Simulation summary

MnHfTe4 (P2/m) was studied in r2SCAN+rVV10 (remark: metallic, and in good metals electrons carry most of the heat), where its bulk over shear modulus equals 2.13, its longitudinal sound speed equals 2.60 km/s, its transverse sound speed equals 1.39 km/s, its mean sound speed equals 1.56 km/s, its Debye temperature equals 151 K and its minimum lattice thermal conductivity equals 0.32 W/(m K).
Al8C3N4 (R-3m) was studied in r²SCAN (remark: metallic, and in good metals electrons carry most of the heat), where its bulk over shear modulus equals 1.61, its longitudinal sound speed equals 10.4 km/s, its transverse sound speed equals 6.08 km/s, its mean sound speed equals 6.75 km/s, its Debye temperature equals 903 K and its minimum lattice thermal conductivity equals 2.5 W/(m K).
Within r²SCAN, NiCuGa4 (I4/mcm) (remark: metallic, and in good metals electrons carry most of the heat) is found to have a bulk over shear modulus of 3.70, a longitudinal sound speed of 4.42 km/s, a transverse sound speed of 1.97 km/s, a mean sound speed of 2.22 km/s, a Debye temperature of 271 K and a minimum lattice thermal conductivity of 0.78 W/(m K).
YAg2SbSe4 (P2/m) was studied in r²SCAN, where its bulk over shear modulus equals 3.11, its longitudinal sound speed equals 3.72 km/s, its transverse sound speed equals 1.77 km/s, its mean sound speed equals 1.99 km/s, its Debye temperature equals 205 K and its minimum lattice thermal conductivity equals 0.49 W/(m K).
Within r²SCAN, DyMn2 (Cmcm) (remark: metallic, and in good metals electrons carry most of the heat) is found to have a bulk over shear modulus of 1.31, a longitudinal sound speed of 3.76 km/s, a transverse sound speed of 2.32 km/s, a mean sound speed of 2.56 km/s, a Debye temperature of 283 K and a minimum lattice thermal conductivity of 0.65 W/(m K).
Within r²SCAN, HoMo6Se8 (R-3) (remark: metallic, and in good metals electrons carry most of the heat) is found to have a bulk over shear modulus of 2.07, a longitudinal sound speed of 4.24 km/s, a transverse sound speed of 2.30 km/s, a mean sound speed of 2.57 km/s, a Debye temperature of 279 K and a minimum lattice thermal conductivity of 0.66 W/(m K).
Within r²SCAN, Co5Zn2SiB2 (P4/mbm) (remark: metallic, and in good metals electrons carry most of the heat) is found to have a bulk over shear modulus of 1.92, a longitudinal sound speed of 7.08 km/s, a transverse sound speed of 3.92 km/s, a mean sound speed of 4.37 km/s, a Debye temperature of 608 K and a minimum lattice thermal conductivity of 1.8 W/(m K).
Within r²SCAN, PdCu3Al4 (P4/mmm) (remark: metallic, and in good metals electrons carry most of the heat) is found to have a bulk over shear modulus of 2.53, a longitudinal sound speed of 5.88 km/s, a transverse sound speed of 2.99 km/s, a mean sound speed of 3.35 km/s, a Debye temperature of 422 K and a minimum lattice thermal conductivity of 1.2 W/(m K).
Ag4MnSb2S6 (P21/c) was studied in r²SCAN, where its bulk over shear modulus equals 2.24, its longitudinal sound speed equals 3.58 km/s, its transverse sound speed equals 1.90 km/s, its mean sound speed equals 2.12 km/s, its Debye temperature equals 226 K and its minimum lattice thermal conductivity equals 0.53 W/(m K).
RuSbTe (Pmn21) was studied in r²SCAN (remark: metallic, and in good metals electrons carry most of the heat), where its bulk over shear modulus equals 1.60, its longitudinal sound speed equals 4.96 km/s, its transverse sound speed equals 2.89 km/s, its mean sound speed equals 3.21 km/s, its Debye temperature equals 338 K and its minimum lattice thermal conductivity equals 0.75 W/(m K).
Within r²SCAN, TaWSi4 (C2/m) (remark: metallic, and in good metals electrons carry most of the heat) is found to have a bulk over shear modulus of 1.20, a longitudinal sound speed of 6.86 km/s, a transverse sound speed of 4.31 km/s, a mean sound speed of 4.75 km/s, a Debye temperature of 587 K and a minimum lattice thermal conductivity of 1.5 W/(m K).
La5Sn3 (P63/mcm) was studied in r²SCAN (remark: metallic, and in good metals electrons carry most of the heat), where its bulk over shear modulus equals 1.84, its longitudinal sound speed equals 3.64 km/s, its transverse sound speed equals 2.05 km/s, its mean sound speed equals 2.28 km/s, its Debye temperature equals 208 K and its minimum lattice thermal conductivity equals 0.40 W/(m K).
CuNiFe4O8 (C2/m) was studied in r2SCAN+U, where its bulk over shear modulus equals 2.73, its longitudinal sound speed equals 7.33 km/s, its transverse sound speed equals 3.64 km/s, its mean sound speed equals 4.08 km/s, its Debye temperature equals 555 K and its minimum lattice thermal conductivity equals 1.7 W/(m K).
SrMn6O12 (C2/m) was studied in r2SCAN+U, where its bulk over shear modulus equals 2.38, its longitudinal sound speed equals 6.58 km/s, its transverse sound speed equals 3.41 km/s, its mean sound speed equals 3.82 km/s, its Debye temperature equals 513 K and its minimum lattice thermal conductivity equals 1.5 W/(m K).
Pr2Ni12P7 (P-6) was studied in r²SCAN (remark: metallic, and in good metals electrons carry most of the heat), where its bulk over shear modulus equals 2.25, its longitudinal sound speed equals 6.06 km/s, its transverse sound speed equals 3.20 km/s, its mean sound speed equals 3.58 km/s, its Debye temperature equals 457 K and its minimum lattice thermal conductivity equals 1.3 W/(m K).
Within r²SCAN, CaY2Ir2 (P4/mbm) (remark: metallic, and in good metals electrons carry most of the heat) is found to have a bulk over shear modulus of 3.19, a longitudinal sound speed of 3.88 km/s, a transverse sound speed of 1.82 km/s, a mean sound speed of 2.05 km/s, a Debye temperature of 216 K and a minimum lattice thermal conductivity of 0.52 W/(m K).
Within r²SCAN, PdPt5P (P4/mmm) (remark: metallic, and in good metals electrons carry most of the heat) is found to have a bulk over shear modulus of 4.61, a longitudinal sound speed of 4.20 km/s, a transverse sound speed of 1.72 km/s, a mean sound speed of 1.95 km/s, a Debye temperature of 234 K and a minimum lattice thermal conductivity of 0.69 W/(m K).
KEuCr2O8 (C2/m) was studied in r²SCAN, where its bulk over shear modulus equals 1.78, its longitudinal sound speed equals 3.24 km/s, its transverse sound speed equals 1.83 km/s, its mean sound speed equals 2.04 km/s, its Debye temperature equals 234 K and its minimum lattice thermal conductivity equals 0.57 W/(m K).
Within r²SCAN, Y3CO2 (Immm) (remark: metallic, and in good metals electrons carry most of the heat) is found to have a bulk over shear modulus of 1.40, a longitudinal sound speed of 7.03 km/s, a transverse sound speed of 4.25 km/s, a mean sound speed of 4.70 km/s, a Debye temperature of 570 K and a minimum lattice thermal conductivity of 1.4 W/(m K).
Within r²SCAN, Nb4AlSb2 (I4/mcm) (remark: metallic, and in good metals electrons carry most of the heat) is found to have a bulk over shear modulus of 1.60, a longitudinal sound speed of 5.47 km/s, a transverse sound speed of 3.19 km/s, a mean sound speed of 3.54 km/s, a Debye temperature of 391 K and a minimum lattice thermal conductivity of 0.91 W/(m K).
C10H14CdN4O4 (P-1) was studied in r2SCAN+rVV10, where its bulk over shear modulus equals 2.72, its longitudinal sound speed equals 3.25 km/s, its transverse sound speed equals 1.61 km/s, its mean sound speed equals 1.81 km/s, its Debye temperature equals 256 K and its minimum lattice thermal conductivity equals 0.81 W/(m K).
Rb2VOF5 (I4mm) was studied in r²SCAN, where its bulk over shear modulus equals 2.47, its longitudinal sound speed equals 2.94 km/s, its transverse sound speed equals 1.51 km/s, its mean sound speed equals 1.69 km/s, its Debye temperature equals 195 K and its minimum lattice thermal conductivity equals 0.50 W/(m K).
Within r2SCAN+rVV10, C7H7NO6Sr (P-1) is found to have a bulk over shear modulus of 2.01, a longitudinal sound speed of 4.92 km/s, a transverse sound speed of 2.69 km/s, a mean sound speed of 3.00 km/s, a Debye temperature of 414 K and a minimum lattice thermal conductivity of 1.2 W/(m K).
Within r²SCAN, MnRhCuSn (F-43m) (remark: metallic, and in good metals electrons carry most of the heat) is found to have a bulk over shear modulus of 4.53, a longitudinal sound speed of 4.52 km/s, a transverse sound speed of 1.87 km/s, a mean sound speed of 2.11 km/s, a Debye temperature of 254 K and a minimum lattice thermal conductivity of 0.75 W/(m K).
Cs4KLiFe2F12 (R-3m) was studied in r2SCAN+U, where its bulk over shear modulus equals 2.23, its longitudinal sound speed equals 3.62 km/s, its transverse sound speed equals 1.92 km/s, its mean sound speed equals 2.14 km/s, its Debye temperature equals 244 K and its minimum lattice thermal conductivity equals 0.61 W/(m K).
B2 cesium bromide was studied in r2SCAN+rVV10, where its bulk over shear modulus equals 1.62, its longitudinal sound speed equals 2.69 km/s, its transverse sound speed equals 1.56 km/s, its mean sound speed equals 1.73 km/s, its Debye temperature equals 153 K and its minimum lattice thermal conductivity equals 0.28 W/(m K). In the lab, it shows a longitudinal speed of sound of 2.478 km/s (CsCl type, single crystal, 298 K, Hill average of single-crystal constants, ultrasonic pulse), a transverse speed of sound of 1.413 km/s (CsCl type, single crystal, 286 K, Hill average of single-crystal constants, ultrasonic pulse) and a Debye temperature of 136.5 K (CsCl structure, 300 K, from elastic constants, Hill average of single-crystal constants).
Ca2Rh5GaSi2 (P4/mbm) was studied in r²SCAN (remark: metallic, and in good metals electrons carry most of the heat), where its bulk over shear modulus equals 2.46, its longitudinal sound speed equals 5.45 km/s, its transverse sound speed equals 2.80 km/s, its mean sound speed equals 3.14 km/s, its Debye temperature equals 372 K and its minimum lattice thermal conductivity equals 0.98 W/(m K).
Within r²SCAN, SrBiO3 (R-3) is found to have a bulk over shear modulus of 2.54, a longitudinal sound speed of 4.55 km/s, a transverse sound speed of 2.31 km/s, a mean sound speed of 2.59 km/s, a Debye temperature of 302 K and a minimum lattice thermal conductivity of 0.78 W/(m K).
CaZrIrO6 (P-31c) was studied in r²SCAN, where its bulk over shear modulus equals 2.13, its longitudinal sound speed equals 5.45 km/s, its transverse sound speed equals 2.93 km/s, its mean sound speed equals 3.27 km/s, its Debye temperature equals 410 K and its minimum lattice thermal conductivity equals 1.1 W/(m K).
Within r²SCAN, MnIr3 (I4/mmm) is found to have a bulk over shear modulus of 1.72, a longitudinal sound speed of 5.22 km/s, a transverse sound speed of 2.98 km/s, a mean sound speed of 3.32 km/s, a Debye temperature of 410 K and a minimum lattice thermal conductivity of 1.1 W/(m K).
GdGaGe2O7 (P21/c) was studied in r²SCAN, where its bulk over shear modulus equals 2.32, its longitudinal sound speed equals 6.09 km/s, its transverse sound speed equals 3.19 km/s, its mean sound speed equals 3.56 km/s, its Debye temperature equals 462 K and its minimum lattice thermal conductivity equals 1.3 W/(m K).
orthorhombic-I HfO2 (Pbca) was studied in r²SCAN, where its bulk over shear modulus equals 1.94, its longitudinal sound speed equals 6.20 km/s, its transverse sound speed equals 3.42 km/s, its mean sound speed equals 3.82 km/s, its Debye temperature equals 510 K and its minimum lattice thermal conductivity equals 1.5 W/(m K). Experiment gives HfO2 (P21/c) a Debye temperature of 484 K (polycrystal, from elastic constants, from sonic-resonance elastic moduli).